Calculated properties

Compound	Symmetry	System	Theory	Remark	Result	lab value
CsNa2F3	Immm	O substituting for F (6-fold site), 1 in 15	r2SCANh	doubtful	calculated largest energy gap near the Fermi level 3.184 eV	-
PbSb2O6-type manganese antimonate	-	-	r2SCANh	-	calculated largest energy gap near the Fermi level 2.190 eV; calculated electronic gap between occupied and empty levels 2.190 eV; largest atomic spin magnetic moment 4.529 μB	MnSb2O6 (P321): band gap = 1.78 eV (nanostructure, photoacoustic spectroscopy), ordered moment = 4.12 μB (for Mn, 6 K, neutron powder diffraction)